| Compound | Symmetry | Case | experimental value | Functional | Remark | Volume [Å³ per atom] |
|---|---|---|---|---|---|---|
| AgRb$_5$As$_2$ | R-3m, No. 166 | - | - | PBEsol | - | 35.3 |
| IrGe | Pnma, No. 62 | - | volume = 15.37 Å³/atom (diffraction) | HSE06 | - | 15.4 |
| ordered Cd$_{0.2}$Zn$_{0.8}$O | I4/mmm, No. 139 | - | - | PBEsol | - | 10.5 |
| B2 RhGa | Pm-3m | - | volume = 13.55 Å³/atom (diffraction) | rSCAN | - | 13.6 |
| cubic AlN | F-43m, No. 216 | 3 GPa | AlN (P63mc) at ambient pressure: volume = 10.43 Å³/atom (diffraction) | SCAN+rVV10 | - | 10.2 |
| C$_{20}$H$_{10}$N$_2$ | P-1, No. 2 | 6 GPa | C20H10N2 (P-1) at ambient pressure: volume = 10.24 Å³/atom (100 K, diffraction) | HSE06+D3 | doubtful: the cell isn't fully relaxed | 8.2 |
| Cs4Rb2SbP | P-6m2 | - | - | r²SCAN | - | 49.0 |
| SnO | Pca2$_1$, No. 29 | - | SnO (P4/nmm): volume = 17.46 Å³/atom (diffraction) | SCAN+rVV10 | - | 18.8 |
| SrNiSO6 | P312 | - | - | PET-OMAD-S (machine-learned potential) | - | 11.3 |
| Sn$_2$HfLa$_2$ | Immm, No. 71 | - | - | r2SCAN+D3(BJ)-ATM | - | 29.9 |
| MnCuIn$_2$S$_4$ | Fmm2, No. 42 | - | - | PBEsol | - | 21.9 |
| ordered KBr$_{0.5}$I$_{0.5}$ | P4/mmm, No. 123 | - | - | r2SCAN0 | - | 40.4 |
| C$_{12}$H$_{14}$N$_2$O$_2$S$_4$ | P2$_1$/c, No. 14 | - | volume = 11.36 Å³/atom (296 K, diffraction) | r2SCAN+D3(BJ) | - | 10.8 |
| Rb2SnPbAsBi | P3m1 | P3m1 order with 50% unlike pairs | - | HSE06 | - | 38.4 |
| ordered HfS$_{0.4}$Se$_{0.8}$Te$_{0.8}$ | P3m1, No. 156 | - | - | r2SCAN+D3(BJ) | - | 26.6 |
| rock-salt InAs | - | 1 GPa | InAs (F-43m) at ambient pressure: volume = 27.79 Å³/atom (diffraction) | rSCAN | - | 22.6 |